First-principles data

With PET-MAD-S 1.6 (machine-learned potential), we obtain for CaF2-type cobalt disilicide (shear strain of +3% between the [001] and [110] directions) (remark: without LO-TO splitting) a top zone-centre optical mode of 316 cm^-1.
In the lab, AlN (F-43m) shows a highest zone-centre phonon of 646 cm⁻¹ (film, infrared spectroscopic ellipsometry). With DFT-PBE, we obtain for layered hexagonal aluminum nitride in #194 (+2.4% uniaxial deformation along [0001], cell otherwise fixed) (remark: without LO-TO splitting) a top zone-centre optical mode of 674 cm^-1.